Y3LuB4 [Cm, #8] | r²SCAN | atomic volume: 18.0 A^3/atom
BiTeCl [P63mc] | r2SCAN+D3(BJ) | atomic volume: 33.1 A^3/atom
Ga3Al2N4As [R3m, #160] | OFR2 | atomic volume: 13.4 A^3/atom
Au5Pb [R32, #155] | GGA-PBEsol | atomic volume: 18.5 A^3/atom
NaRhS2 [R-3m, #166] | DFT-LDA | atomic volume: 20.5 A^3/atom
NaAgC2 [P-6m2, #187] | GGA-PBEsol | atomic volume: 21.8 A^3/atom
MgK2ZnF6 [Fm-3m, #225] | GGA-PBEsol | atomic volume: 13.0 A^3/atom
TiSe [P-6m2, #187] | HSE | atomic volume: 16.7 A^3/atom [measured: TiSe (P63/mmc): volume = 17.06 Å³/atom (diffraction)]